Computed values

Crystal & Symmetry & Case & lab value & Functional & Remark & Result \\
\hline
tetragonal ordered LiBr$_{0.2}$I$_{0.8}$ & I4/mmm, tetragonal & - & - & DFT-r2SCAN & - & lowest Γ-point phonon frequency excluding acoustic modes (imaginary reported as negative) -105.8 cm-1; orientationally averaged electronic relative permittivity ε$_{r}$,∞ 3.674; direction-averaged n(0) 1.917; double refraction (n$_{e}$ − n$_{o}$) -0.010 \\
rhombohedral TlNO$_{3}$ & R3m, rhombohedral & - & - & optB86b-vdW & doubtful: it relaxed to a cell whose proportions differ from the given one's by over 8% & electron band mass 1.62 mₑ \\
cubic CrCu$_{3}$ & Pm-3m, cubic & - & - & DFT-r2SCAN & - & magnetic moment 0.0 Bohr magnetons per atom \\
orthorhombic Ca$_{2}$Zn$_{3}$ & Immm, orthorhombic & - & - & DFT-PBEsol & - & density of states within about 0.2 eV of the Fermi energy 0.579 states/eV per atom; VRH shear modulus G 25.87 GPa; Hill-averaged Young's modulus 65.22 GPa; isotropically averaged Drude plasma energy 4.819 eV; orientation-averaged ρλ product 13.12 10⁻¹⁶ Ω m²; ν$_{H}$ 0.260 \\
CaMgSi & P4/nmm & - & - & DFT-PBEsol & - & K$_{0}$ 51 GPa \\
GaAl3As3Bi & R3m & - & - & DFT-PBEsol & - & calculated band gap E$_{g}$ 0.2 eV \\
Sc2In2AlN5 & R3m & - & - & PET-OMAD-S+D3(BJ) (machine-learned potential) & - & formation energy -1.1 eV per atom \\
triclinic In$_{4}$AlGaP$_{2}$Sb$_{4}$ & P1, triclinic & - & - & DFT (LDA) & - & formation energy -0.2 eV per atom \\
tetragonal YOs$_{2}$Al$_{2}$B & P4/mmm, tetragonal & - & - & DFT-HSE06 & - & formation energy -0.6 eV per atom \\
orthorhombic Zr$_{2}$MoN & Immm, orthorhombic & - & - & PET-MAD-S 1.6 (machine-learned potential) & - & VRH shear modulus G 45.84 GPa; Hill-averaged Young's modulus 124.3 GPa; ν$_{H}$ 0.355; longitudinal wave speed c$_{L}$ in a polycrystal 5.259 km/s; S-wave velocity of the polycrystalline material 2.490 km/s; elastic-constant Debye temperature T$_{D}$ 328.2 K \\
monoclinic ordered AlSb$_{0.6}$As$_{0.4}$ & Cm, monoclinic & - & - & SevenNet-0 (machine-learned potential) & without LO-TO splitting & highest phonon wavenumber at q = 0 (without LO–TO splitting) 310 cm-1 \\
Mn2CoSn & F-43m & -2% biaxial strain in the (111) plane & unstrained Mn2CoSn (F-43m): saturation moment per atom = 0.745 μB (polycrystal, 5 K, SQUID) & SCAN & doubtful: the run may have ended in a false, metastable or unconverged electronic or spin state & magnetic moment 2.2 Bohr magnetons per atom \\
Cu2ZnAl2Se5 & Cm & - & - & DFT-r2SCAN & - & electron band mass 0.15 mₑ \\
orthorhombic Fe$_{2}$AlV & Cmmm, orthorhombic & - & - & DFT (LDA) & doubtful: the average over energy may be far from the value at the Fermi level itself, and can even change the other way & density of states within about 0.4 eV of the Fermi energy 0.701 states/eV per atom \\
tetragonal BeZn$_{4}$S$_{5}$ & I-4m2, tetragonal & ε$_{biax}$ = +1.2% in the (001) plane & - & DFT-PBEsol & without LO-TO splitting & highest phonon wavenumber at q = 0 (without LO–TO splitting) 548 cm-1 \\
monoclinic LiAg$_{2}$NbSe$_{3}$S & Cm, monoclinic & - & - & DFT-PBEsol & - & average volume per atom 28 Å3/atom \\
RbAuC2 & P4/mmm & -3% uniaxial strain along [001] & - & PET-OMat-S+D3(BJ) (machine-learned potential) & - & ΔE vs. the undeformed cell 29.41 meV atom⁻¹; uniaxial stress (tension positive) -12.75 GPa \\
tetragonal Si$_{4}$CGe$_{3}$ & P-4m2, tetragonal & - & - & DFT-HSE06 & - & calculated band gap E$_{g}$ 0.0 eV \\
orthorhombic Ni$_{3}$PtAl$_{4}$ & Pmmm, orthorhombic & - & - & LDA (VWN) & - & density of states within about 0.2 eV of the Fermi energy 0.352 states/eV per atom \\
tetragonal LaAu$_{5}$Zn & I-4m2, tetragonal & - & - & PET-OMat-S (machine-learned potential) & - & K$_{0}$ 104 GPa \\
monoclinic P$_{2}$Se & C2/m, monoclinic & - & - & HSE06+D3(BJ) & - & calculated band gap E$_{g}$ 0.5 eV \\
hexagonal ScZn$_{3}$ & P6$_{3}$/mmc, hexagonal & - & - & DFT-r2SCAN & - & bulk resistivity at room temperature 22 μΩ-cm \\
cubic Sr$_{2}$YAuO$_{6}$ & Fm-3m, cubic & fixed Ba$_{2}$YAuO$_{6}$ cell & - & DD-r2SCANH & - & calculated minimum vertical band gap 3.833 eV \\
Hg4Se3Te & P3m1 & - & - & PET-MAD-S 1.6 (machine-learned potential) & - & formation energy -0.2 eV per atom \\
tetragonal Ti$_{2}$Mo$_{2}$Ru & I4/mmm, tetragonal & - & - & PET-OMat-S (machine-learned potential) & - & single-crystal elastic constant C44 75.06 GPa; ν$_{H}$ 0.307; longitudinal wave speed c$_{L}$ in a polycrystal 6.178 km/s; S-wave velocity of the polycrystalline material 3.261 km/s; elastic-constant Debye temperature T$_{D}$ 436.8 K \\
CsCu4P3 & R-3m & - & - & DFT-r2SCAN & - & ρ$_{calc}$ 5.377 g/cm³; average nearest-neighbour interatomic distance 2.433 Å; lattice parameter a 3.844 Å; unit-cell edge length c 34.75 Å; mean Cs-site bond distance (CN = 6) 3.525 Å \\
monoclinic LiSbS & P2$_{1}$/m, monoclinic & - & - & vdW-DF3-opt2 & - & K$_{0}$ 31 GPa \\
Cu2CdTiS4 & I-42m & - & - & PET-MAD-S 1.6 (machine-learned potential) & - & K$_{0}$ 79 GPa \\
trigonal ordered Cd$_{0.75}$Hg$_{0.25}$S$_{0.5}$Te$_{0.5}$ & P3m1, trigonal & - & - & MACE-MPA-0 (machine-learned potential) & - & average volume per atom 32 Å3/atom \\
orthorhombic ordered AlP$_{0.75}$Sb$_{0.25}$ & Amm2, orthorhombic & uniaxial [100] strain of -1% & - & vdW-DF3-opt2 & - & ΔE vs. the undeformed cell 0.802 meV atom⁻¹; uniaxial stress (tension positive) -1.125 GPa \\
MoV2C2 & R-3m & on the lattice of ZrV2C2 & - & DFT-r2SCAN & - & lowest Γ-point phonon frequency excluding acoustic modes (imaginary reported as negative) 143.3 cm-1 \\
GaBP2 & Cm & - & - & DFT-r2SCAN & - & orientationally averaged electronic relative permittivity ε$_{r}$,∞ 9.725; direction-averaged n(0) 3.119 \\